Calculated properties

Q: What does LDA (VWN) give for Fe3Al (space group I4/mmm, no. 139) (spins ferromagnetic)?
A: The calculated E_gap is 0.00 eV.
Experimentally, Fe3Al (Fm-3m) has a band gap of 0 eV (metallic, no gap).

Task: estimate the GW (G0W0 from PBE) result for ordered Hf0.5Ti0.5O2 (space group P-4m2, no. 115).
Answer: calculated E_gap 3.95 eV
Experiment gives Hf0.5Ti0.5O2 (orthorhombic, Pbcn) an optical gap of 3.42 eV (film, annealed, indirect allowed transition, XPS Hf:Ti 0.38:0.62, optical absorption).

Q: What does SCAN give for Mg4Pt2Ag (space group R-3m, no. 166) (-2.4% biaxial strain in the (0001) plane, other dimensions held)?
A: The calculated E_gap is 0.00 eV.

Task: estimate the HISS result for La6UO12 (space group R-3).
Answer: calculated E_gap 4.54 eV

Q: What does DFT-PBEsol give for Hf3Cr2C2N3 (space group R3m, no. 160)?
A: The calculated E_gap is 0.00 eV.

Q: What does HISS give for Na2ThSb2 (space group P-3m1, no. 164) (+1.5% shear strain between [1-100] and [11-20])?
A: The calculated E_gap is 1.27 eV.

Task: estimate the DFT-PBEsol result for Pd6SbTe2 (space group I4mm, no. 107).
Answer: calculated E_gap 0.00 eV

Q: What does PBEsol+SOC give for HfNbMn2 (space group P4/mmm, no. 123)?
A: The calculated E_gap is 0.00 eV.

Task: estimate the DFT-PBEsol result for YTaN2O (space group Fmmm, no. 69) (on the lattice of LaTaN2O).
Answer: calculated E_gap 0.93 eV
Measurements on unstrained YTaN2O (alloy, Pnma) find a band gap of 2.1 eV (diffuse reflectance).

Q: What does r2SCANh give for Ga4P2AsSb (space group P3m1, no. 156) (-1.5% biaxial strain in the (0001) plane)?
A: The calculated E_gap is 0.54 eV.

Task: estimate the DFT-HSE06 result for B4PBiSb2 (space group Pmm2, no. 25).
Answer: calculated E_gap 0.54 eV

Task: estimate the DFT-PBEsol result for FePd8Cu2 (space group C2/m) (-1% biaxial strain in the (001) plane).
Answer: calculated E_gap 0.00 eV

Q: What does AM05 give for Mg3Pb4S3Se4 (space group R3m, no. 160) (+2.25% shear strain between [11-20] and [0001])?
A: The calculated E_gap is 0.34 eV.

Task: estimate the DFT-HSE06 result for FeBi2F8 (space group C2/m, no. 12) (+1.5% biaxial strain in the (001) plane, other dimensions held).
Answer: calculated E_gap 3.24 eV

Q: What does DD-RSH-CAM give for C22H10Cl4N2 (space group P-1, no. 2) (at 1 GPa)?
A: The calculated E_gap is 2.93 eV.

Task: estimate the DFT (LDA) result for Cr4BC (space group I422).
Answer: calculated E_gap 0.00 eV

Q: What does DFT-HSE06 give for Sn2Si4C3Ge3 (space group Pmm2) (-2% biaxial strain in the (010) plane)?
A: The calculated E_gap is 0.00 eV.

Task: estimate the DD-RSH-CAM result for BeO (space group P42/mnm) (+3% biaxial strain in the (100) plane).
Answer: calculated E_gap 10.91 eV
When unstrained BeO (P63mc) is measured, the band gap is 10.4 eV.

Q: What does LDA (VWN) give for CoAg6Al (space group P4/mmm, no. 123) (+2.25% biaxial strain in the (001) plane)?
A: The calculated E_gap is 0.00 eV.

Task: estimate the DFT-r2SCAN result for Ga3PBi2 (space group P4/mmm, no. 123).
Answer: calculated E_gap 0.00 eV

Task: estimate the DFT-r2SCAN result for InGa4P4Sb (space group R3m, no. 160).
Answer: calculated E_gap 0.19 eV

Q: What does HSEsol give for NaLuSe2 (space group R-3m)?
A: The calculated E_gap is 2.64 eV.

Task: estimate the DFT-PBEsol result for Mg6Cd2Zn4Te3Se9 (space group Pm, no. 6) (on the lattice of Mg6Cd2Zn4Te3S9).
Answer: calculated E_gap 0.24 eV

Task: estimate the DFT-HSE06 result for MoZrSe3Te (space group Pm, no. 6).
Answer: calculated E_gap 0.00 eV

Task: estimate the HSE06+D3 result for OsHBr2Cl4 (space group C2/m) (-2% biaxial strain in the (100) plane).
Answer: calculated E_gap 1.83 eV

Task: estimate the DFT-HSE06 result for Cu2PtNiAl4 (space group P4/mmm, no. 123).
Answer: calculated E_gap 0.00 eV

Q: What does GW (G0W0 from r2SCAN) give for Sn2Ge5Se3Te4 (space group Cm, no. 8) (+1% biaxial strain in the (100) plane) (remark: doubtful: the gap is so narrow that the bands may be crossed or inverted)?
A: The calculated E_gap is 0.04 eV.

Task: estimate the WC result for SrCa4Mg (space group P4/mmm, no. 123).
Answer: calculated E_gap 0.00 eV

Q: What does vdW-DF2 give for GaAl4B3N8 (space group P3m1, no. 156)?
A: The calculated E_gap is 1.07 eV.

Q: What does DFT-HSE06 give for CsLiHg4Bi2 (space group P3m1, no. 156)?
A: The calculated E_gap is 0.00 eV.

Task: estimate the DFT-HSE06 result for Ag2CuAl4 (space group R3m, no. 160) (-2% biaxial strain in the (0001) plane).
Answer: calculated E_gap 0.00 eV

Task: estimate the PBEsol+D3(BJ)+SOC result for Ca2AsI (space group P3m1, no. 156).
Answer: calculated E_gap 1.79 eV